Computed values

[HSE06] ordered Ga0.25Al0.75N (C2/m, No. 12), -2% biaxial strain in the (001) plane: theoretical Eg = 4.60 eV; vs observed: Ga0.25Al0.75N (alloy, wurtzite, P63mc): band gap 5.25 eV (film, 300 K, deep-UV photoluminescence)
[r2SCAN+D3(BJ)+SOC] Al4PtRh3 (Pmmm, No. 47), at 1.5 GPa: cell volume per atom = 13.2 A^3/atom